Computed values

- pyrochlore Y2Ti2O7 [No. 227]: HSEsol C33 386 GPa, C44 114 GPa, C66 114 GPa; vs measured: C44 = 97.2 GPa (at room temperature, by resonant ultrasound spectroscopy, on a single crystal)
- monoclinic GeP [No. 12]: PET-OMATPES (a learned potential that was trained on r2SCAN), at its own relaxed structure and not DFT's formation energy -0.01 eV atom⁻¹; vs measured: formation enthalpy = -21 kJ/mol (298.15 K)
- SrMn2As2 [No. 164]: B3LYP formation energy -0.99 eV atom⁻¹
- α-Zn3P2 [P42/nmc]: r2SCAN0 volume 18.4 Å^3/atom; vs measured: volume = 18.59 Å³/atom (diffraction)
- Ni [Fm-3m]: r2SCAN spin moment at the Ni site 0.81 μ_B; vs measured: ordered moment = 0.6 μB (fcc, for Ni, 0 K, neutron diffraction)
- CsTmCdTe3 [Cmcm]: r2SCAN (remark: 4f levels left out) computed E_gap 1.95 eV; vs measured: band gap = 2.01 eV (orthorhombic)
- Sr2CuO2Br2 [No. 139]: HSEsol high-frequency relative permittivity 3.96
- Pb2O3 [P21/c]: HSE06 computed E_gap 2.07 eV
- monoclinic Cu2GeS3 [Cc]: revPBE lattice parameter a 6.549 Å, b-axis length 11.420 Å, unit-cell edge length c 6.592 Å, unit-cell angle β 109.16 °; vs measured: a = 6.44, b = 11.32, c = 6.43 Å (on the paper's own axes)
- Na2B8O13 [P21/c]: PET-OMat (a learned potential that was trained on PBE), at its own relaxed structure and not DFT's volume 11.3 Å^3/atom; vs measured: volume = 10.47 Å³/atom (diffraction)
- BaZnP2O7 [No. 2]: revPBE (remark: of the electrons alone, at long wavelengths) RI 1.67, birefringence magnitude 0.0730
- ZrSi2 [No. 63]: MACE-MPA-0 (a learned potential that was trained on PBE), at its own relaxed structure and not DFT's volume 16.7 Å^3/atom; vs measured: volume = 16.79 Å³/atom (diffraction)